Computed values

MACE-MPA-0 (machine-learned potential) predicts that hcp Zn in P6<sub>3</sub>/mmc has an average volume per atom of 15.2 Å3/atom. When Zn (P63/mmc) is measured, the volume is 15.21 Å³/atom (diffraction).

PBEsol gives Ni<sub>6</sub>SiGe<sub>2</sub> in P-6 an average volume per atom of 11.2 Å3/atom.

LDA gives hafnium tantalum carbide (HfTaC<sub>2</sub>) in P4/mmm an average volume per atom of 11.3 Å3/atom.

vdW-DF2 predicts that Ba<sub>2</sub>Hf<sub>2</sub>SiCl<sub>5</sub> in Immm (remark: doubtful: it relaxed to a cell whose proportions differ from the given one's by over 8%) has an average volume per atom of 29.4 Å3/atom.

MACE-MPA-0 (machine-learned potential) predicts that TaOS in Pmn2<sub>1</sub> has an average volume per atom of 15.7 Å3/atom.

GFN1-xTB (tight binding) predicts that Ga7AlP8 in P-4m2 has an average volume per atom of 22.4 Å3/atom.

SevenNet-0 (machine-learned potential) predicts that chromium iron oxide (CrFeO<sub>3</sub>) in R3c has an average volume per atom of 10.4 Å3/atom.

PET-OMat-S+D3(BJ) (machine-learned potential) predicts that RbOH in Cmcm (-2% biaxial strain in the (001) plane) has an average volume per atom of 16.6 Å3/atom.

PBEsol gives hafnium titanium niobium nitride (HfTiNbN<sub>3</sub>) in I4mm (+3% biaxial strain in the (110) plane) an average volume per atom of 11.0 Å3/atom.

PBE gives InAlPSb in R3m (-1% biaxial strain in the (0001) plane) an average volume per atom of 27.8 Å3/atom.

PBE gives barium hafnium sulfide (BaHfS<sub>3</sub>) in I4/mcm an average volume per atom of 24.7 Å3/atom.

r2SCAN gives zirconium bromide (ZrBr<sub>2</sub>) in Fm-3m an average volume per atom of 25.4 Å3/atom.